DFT (r2SCAN) gives LaBN in Cmcm, No. 63 a volume of 14.4 Å³ per atom.
DFT (r2SCAN) gives Th(CN2)2 in I4/mmm, No. 139 a volume of 13.4 Å³ per atom.
PET-MAD, harmonic (on a structure that the potential relaxed and DFT didn't) gives AgNbBr6 in R-3, No. 148 a lowest optical phonon at Γ (negative if imaginary) by a learned potential of 36 cm⁻¹, a highest phonon at Γ without the LO shift by a learned potential of 217 cm⁻¹, a lowest phonon among the waves that double the cell (negative if imaginary) by a learned potential of 24 cm⁻¹, a most imaginary phonon (negative, or 0 if there is none) by a learned potential of 0 cm⁻¹, a top of the phonon spectrum by a learned potential of 272 cm⁻¹ and a mean phonon frequency by a learned potential of 107 cm⁻¹.
DFT (r2SCAN) predicts that Ca3In2N4 in C2/m has an energy of formation of -0.66 eV per atom.
linear response in r²SCAN predicts that LaCuCd in P-62m, No. 189 has an electron-phonon coupling λ in r2SCAN of 0.72.
r²SCAN, from the Fermi surface gives ScGe in Cmcm a mean plasma frequency of 4.01 eV.
r²SCAN+D4 gives ScGa2AsO6 in P-3 a lowest optical vibration at Γ of 80 cm⁻¹, a highest vibration at Γ, with the longitudinal shift of 764 cm⁻¹ and a least principal static permittivity of 7.91.
DFT (r2SCAN) gives LuBi2AuO4 in P4/mmm, No. 123 an energy of formation of -1.82 eV per atom.
DFT (r2SCAN) predicts that Ce2Rh3Ga in R-3m, No. 166 (remark: the magnetic order is undecided) has a net moment of 0.24 μB per atom.
DFT (r2SCAN) gives Pb2(CN2)S in P21/m an energy of formation of -0.17 eV per atom.
DFT-PBEsol predicts that CeOsPN in P4/nmm, No. 129 has a resistivity at 300 K of 29.1 μΩ cm.
hybrid DFT (HSE06) gives Ca4GeSeS4 in I4, No. 79 an energy of formation of -1.85 eV per atom.
HSE06, on the structure from r²SCAN predicts that K2MgF4 in I4/mmm, No. 139 has an electronic permittivity in HSE06 of 1.92.
r²SCAN+rVV10 predicts that Zr2Al4C5 in R-3m has a density of 4.42 g/cm³, an energy above competing phases of 30 meV/atom, a cohesive energy of 6.47 eV/atom and a states at Fermi level of 0.17 per eV per atom.
r²SCAN, from the optical spectrum predicts that BaIn2Pb2 in I4/mmm, No. 139 has a plasma energy of the free electrons of 4.19 eV.
hybrid DFT (HSE06) gives BiCd2As3Cl4 in Pm, No. 6 a calculated band gap of 1.30 eV.
DFT (r2SCAN) predicts that Li4ZrPt3Au2 in P4/mmm, No. 123 has an energy of formation of -0.69 eV per atom.
a Pourbaix diagram (r²SCAN, with tabulated energies of ions and oxides) gives Li4Au2InSn in P-4m2 (pH: 7) a driving force to decompose in water at pH 7 and 1.23 V of 2.79 eV per atom, a share of its atoms other than O and H that dissolve or leave as gas at pH 7 and 1.23 V of 50 % and a volume of the solids with oxygen that it turns into at pH 7 and 1.23 V, over its own of 0.7.
r²SCAN with independent particles and G0W0's gap, at long wavelengths gives BaGaSnH in P-3m1, No. 164 a long-wave birefringence by independent particles of 0.635 and a long-wave refractive index by independent particles of 4.02.
linear response in PBEsol predicts that Th3ScPb3Bi in R3m, No. 160 has an electron-phonon coupling λ of 0.13.
DFT (r2SCAN) predicts that Ti2CSb in P63/mmc, No. 194 has a calculated band gap of 0.00 eV.
the Bethe-Salpeter equation (on r²SCAN's bands) gives CsInBr2 in P4/mmm, No. 123 a binding energy of the lowest singlet exciton by the Bethe-Salpeter equation of 0.139 eV, a height of the first bright exciton above the lowest singlet of 0.000 meV, a separation of the lowest singlet from the first that isn't dark of 0.000 meV, a total oscillator strength of the first bright exciton of 0.20 per nm³ and a best-polarised oscillator strength of the first bright exciton of 0.6 per nm³.
DFT (r2SCAN) predicts that WOBr3 (tungsten(V) oxytribromide) in C2/m, No. 12 has a volume of 27.1 Å³ per atom.
DFT (r2SCAN) gives AuSb8 in P-1, No. 2 a net moment of 0.00 μB per atom.
HSE06, on the structure from r²SCAN predicts that γ-tricalcium orthophosphate has an electronic permittivity in HSE06 of 2.93.
r²SCAN+rVV10, from the optical spectrum gives YC in C2/m a plasma energy of the free electrons of 2.97 eV.
r²SCAN, from the optical spectrum predicts that Y2CdH2 in I4/mmm, No. 139 (wavelength: 633, thickness: 10) has a plasma energy of the free electrons of 3.99 eV.
a learned potential, harmonic, on a structure that the potential relaxed and DFT didn't gives CuS (copper(II) sulphide) in P-3m1, No. 164 a lowest optical phonon at Γ (negative if imaginary) by a learned potential of -28 cm⁻¹, a highest phonon at Γ without the LO shift by a learned potential of 492 cm⁻¹, a lowest phonon among the waves that double the cell (negative if imaginary) by a learned potential of -24 cm⁻¹, a most imaginary phonon (negative, or 0 if there is none) by a learned potential of -28 cm⁻¹ and a top of the phonon spectrum by a learned potential of 492 cm⁻¹. As measured, CuS (hexagonal covellite, P63/mmc) has a highest zone-centre phonon of 471 cm⁻¹ (film, Raman spectroscopy).
r²SCAN+rVV10 gives LiCrTe2 in P-3m1, No. 164 an energy of formation of -0.75 eV per atom.
r²SCAN+D4 predicts that Hg2SO4 in Pmma has a density of 7.11 g/cm³ and an energy above competing phases of 5 meV/atom.
DFT (r2SCAN) predicts that Li2PdPtH2 in P4/mmm has a phonon-limited resistivity at 300 K along the best direction of 2.37 μΩ cm, a ratio of the highest to the lowest resistivity by direction of 2.15, a phonon-limited resistivity at 77 K by Ziman's formula in r2SCAN of 0.45 μΩ cm, a rise of the phonon-limited resistivity with temperature at 300 K in r2SCAN of 0.525 % per K, a Drude lifetime of the electrons at 300 K in r2SCAN of 24.7 fs and a plasma energy in r2SCAN of 7.34 eV.
r²SCAN+rVV10 predicts that Zn2GeSiAs4 in C2, No. 5 has an energy of formation of -0.24 eV per atom.